Crystal  Symmetry  System  experiment  Functional  Remark  Result
TaNb₃Se₈  No. 10  biaxially strained by +1% in the (100) plane  -  r²SCAN  -  density of states within about 0.4 eV of the Fermi energy 0.622 states/eV per atom; energy relative to the unstrained structure 2.018 meV atom⁻¹; mean in-plane normal stress in the tension-positive convention 1.467 GPa
GaN  -  -  C33 389.9 GPa (wurtzite, single crystal, 303 K, resonant ultrasound spectroscopy with laser-Doppler interferometry), C44 105 GPa (wurtzite, single crystal, bulk), Poisson's ratio 0.183 (298 K), Vickers hardness 12 GPa (295 K), longitudinal speed of sound 8 km/s (wurtzite), transverse speed of sound 4.44 km/s (from the single-crystal elastic constants)  GGA-PBEsol  -  C33 380.9 GPa; C44 91.08 GPa; ν (Hill average) 0.262; hardness (Vickers, empirical estimate) 16.12 GPa; polycrystalline longitudinal sound velocity 7.356 km s⁻¹; polycrystalline transverse sound velocity 4.181 km s⁻¹
VWO₅  No. 107  -  -  r²SCAN  -  formation energy from the elements -2.25 eV per atom
Li₂CoTiO₄  No. 10  -  -  GGA-PBEsol  -  cell volume per atom 8.5 Å³ per atom
K₃FeF₆  No. 225  -  -  PET-OMat-S (machine-learned potential)  -  cell volume per atom 17.8 Å³ per atom
Ni3SnPbS2  R-3m  -  -  PET-MAD-S 1.6 (machine-learned potential)  -  cell volume per atom 17.2 Å³ per atom
ScInGa₂O₆  No. 164  -  -  GGA-PBEsol  without LO-TO splitting  top zone-centre optical mode 665 cm^-1
Zn₄SSe₂Te  No. 25  -  -  GGA-PBEsol  -  computed electronic band gap 1.02 eV
CuSnO₃  No. 155  -  -  MACE-MPA-0 (machine-learned potential)  -  C11 211.1 GPa; C12 157.1 GPa; C13 111.9 GPa; C33 232.9 GPa; C44 14.26 GPa
Al₂CoCu  No. 123  -  -  GGA-PBEsol  -  length of lattice vector a 2.841 Å; c-axis lattice parameter 5.975 Å; density ρ 6.076 g/cm³; average nearest-neighbor distance 2.477 Å; shortest center-to-vertex distance in the Co coordination polyhedron 2.450 Å; maximum distance from Co to its first-shell neighbors 2.450 Å
In₃Ga₂AlAs₆  No. 8  -  -  GGA-PBE  -  length of lattice vector a 15.63 Å; lattice parameter b 4.202 Å; c-axis lattice parameter 10.06 Å; density ρ 5.014 g/cm³; average nearest-neighbor distance 2.534 Å; β (conventional cell) 105.8 deg
Sc₂BiAlO₆  No. 146  -  -  GGA-PBE  -  computed electronic band gap 2.60 eV